| Crystal | Symmetry | Case | Functional | Result | measured |
|---|---|---|---|---|---|
| HfW2MoN4 | P-3m1 | +3% biaxial strain in the (10-10) plane | PBE | density of states N(E) averaged over approximately EF ± 0.2 eV 0.380 states/eV per atom; energy difference ΔE with respect to the unstrained lattice 38.34 meV/atom; average in-plane stress (tensile positive) 18.72 GPa | - |
| Al5InGa2Sb2As6 | Pm | +2% uniaxial strain along [010], other dimensions held | PBE | direction-averaged hole mass mh (harmonic mean) 0.305 mₑ | - |
| CoNi3Si4 | Pm | - | PBEsol | DOS at the Fermi level 0.252 states/eV per atom | - |
| Ba2ZrTiO6 | P4mm | - | HSE06 | theoretical band gap 3.26 eV | Ba2ZrTiO6 (alloy, Pm-3m): band gap = 3.3 eV (diffuse reflectance) |
| VGe2Sb | P3m1 | at 2 GPa | rev-vdW-DF2 | V/N 22.0 Å3/atom | - |
| MgMn2Ga7Sn2 | C2/c | - | PBE | maximum spin magnetic moment on a single atom 2.100 Bohr magnetons | - |
| PtNiSi2 | Pmn21 | at 6 GPa | PBEsol | density of states N(E) averaged over approximately EF ± 0.2 eV 0.267 states/eV per atom | - |
| CuAu-I ordered InGaAs2 | P-4m2 | +1.5% biaxial strain in the (001) plane | PBE+D3(BJ) | V/N 26.3 Å3/atom | - |
| LuScMn2O6 | P-3m1 | - | PBEsol | E_f -2.71 eV per atom | - |
| smithsonite (zinc(II) carbonate) | R-3c | at 20 GPa | GW (G₀W₀@PBE) | theoretical band gap 6.47 eV | - |
| B2PN | - | 2D form, -1.6% uniaxial strain along a shortest lattice vector | HSE06 | electron affinity (EA) 2.73 eV | - |
| HfGe2SiO8 | P3m1 | - | r2SCAN | theoretical band gap 3.98 eV | - |